First-principles data

When ordered Ga$_{0.25}$Al$_{0.75}$N (C2/m) (biaxially strained by -1% in the (001) plane) is calculated with hybrid DFT (HSE06), the calculated lowest direct band-gap energy E$_{dir}$ is 5.206 eV. Experimentally, Ga0.25Al0.75N (alloy, wurtzite, P63mc) has a band gap of 5.25 eV (film, 300 K, deep-UV photoluminescence).

When Ca$_{2}$Pt$_{3}$Zn (R-3m) is calculated with DFT (r2SCAN), the calculated VBM–CBM gap is 0.0 eV.

When BeZnS$_{2}$ (P-4m2) (biaxially strained by +3% in the (001) plane) is calculated with hybrid DFT (HSE06), the calculated lowest direct band-gap energy E$_{dir}$ is 4.149 eV.

We ran DFT (PBEsol) on Mg$_{2}$PtAuSb$_{2}$ (P-4m2) and found that its mean atomic volume is 21 Å^3/atom.

We ran PET-OMAD-S (machine-learned potential) on Tl2SBr2Cl4 (I4/mmm) and found that its mean atomic volume is 26 Å^3/atom.

When Mg$_{6}$In$_{2}$N (Fm-3m) is calculated with WC, the DOS near E$_{F}$ (about ±0.2 eV) is 0.448 states/eV per atom.

When Fe$_{4}$GaZn (P-1) is calculated with DFT (PBEsol), the mean atomic volume is 12 Å^3/atom.

We ran DFT (r2SCAN) on WTiRu2C4 (Pmm2) and found that its mean atomic volume is 10 Å^3/atom.